- BaLa2In2S7 (space group Pbam), on the r2SCAN structure: HSE06 hybrid DFT computed band gap 2.25 eV
- Tl₂O₃ (space group Ia3̄, cubic): r2SCAN meta-GGA volume 14.9 Å³ per atom [experiment: volume = 14.61 Å³/atom (diffraction)]
- linnaeite (Co₃S₄): B3LYP spin moment of Co 2.41 μB
- Bi2CdS4 (space group C2/m): rev-vdW-DF2 volume 24.6 Å³ per atom
- Cs₂AgSbCl₆ double perovskite: BLYP lattice constant a 11.101 Å [experiment: a = 10.664 Å (single crystal, 213 K, single-crystal X-ray diffraction)]
- A15 V₃Ge (space group Pm3̄n, cubic): r2SCAN meta-GGA lattice constant a 4.735 Å [experiment: a = 4.769 Å (beta-W type (A15), X-ray diffraction)]
- andradite (Ca₃Fe₂Si₃O₁₂): BEEF-vdW elastic constant C33 237 GPa, elastic constant C44 71.3 GPa, elastic constant C66 71.3 GPa [experiment: C44 = 85 GPa (andradite, garnet, single crystal, 298 K, 96 mol% andradite)]
- Cs₂SnP₂Se₆ (space group P2₁/c, monoclinic): rev-vdW-DF2 volume 32.8 Å³ per atom [experiment: volume = 32.97 Å³/atom (293 K, diffraction)]
- Heusler Ni2TiGa (space group Fm-3m): r2SCAN0 spin moment of Ni 0.37 μB, spin moment of Ti 0.30 μB
- MoBr₃ (space group Pmmn, orthorhombic): PBE+D3 formation energy -0.52 eV per atom [experiment: MoBr3 (phase not stated): formation enthalpy = -283.7 kJ/mol (298.15 K, equilibrium measurements)]
- brucite Mg(OH)₂ (space group P3̄m1, trigonal): r2SCAN+D4 (remark: the highest polar mode's) TO phonon at Γ 3837 cm⁻¹
- beta-PbF₂: r2SCAN meta-GGA bulk modulus 77 GPa [experiment: bulk modulus = 63 GPa (cubic, 296 K, adiabatic)]
- Na2Ti2As2O (space group I4/mmm): BLYP longitudinal speed of sound 5.17 km/s, transverse speed of sound 2.98 km/s, Debye temperature 363 K
- A15 Cr₃Ir: RPBE spin moment of Cr 1.29 μB
- Magnéli phase V₅O₉: LAK volume 10.3 Å³ per atom [experiment: volume = 9.99 Å³/atom (diffraction)]
- In4Se3 (space group Pnnm): PBE0 formation energy -0.54 eV per atom
- Zn₃As₂ (space group P4₂/nmc, tetragonal): PBE0 volume 20.7 Å³ per atom [experiment: volume = 20.33 Å³/atom (diffraction)]
- magnesite (MgCO3) (space group R-3c): BLYP elastic constant C33 140 GPa, elastic constant C44 46.3 GPa, elastic constant C66 80.3 GPa [experiment: C33 = 156 GPa (magnesite, 298 K), C44 = 58.4 GPa (Brillouin scattering), C66 = 93 GPa (Brillouin scattering)]
- 9R-BaRuO₃ (space group R3̄m, rhombohedral): vdW-DF3-opt2 formation energy -2.04 eV per atom
- C40 CrSi₂: r2SCAN+rVV10 computed band gap 0.57 eV [experiment: band gap = 0.3 eV (approximate value)]
- cubic GaV₄Se₈: r2SCAN0 net magnetic moment 0.54 μB per atom [experiment: GaV4Se8 (rhombohedral distorted lacunar spinel, R3m): saturation moment per atom = 0.06538 μB (1.8 K, SQUID magnetometry)]
- Ba₃Ta₂Se₉ (space group P2₁/c, monoclinic): DFT (PBE) formation energy -1.30 eV per atom
- ZrGeO₄ (space group I4₁/a, tetragonal): PBE+D3 volume 10.6 Å³ per atom [experiment: volume = 10.41 Å³/atom (diffraction)]
- Ca3WO6 (space group P21/c): HSEsol formation energy -2.93 eV per atom [experiment: formation enthalpy = -2933 kJ/mol (298 K)]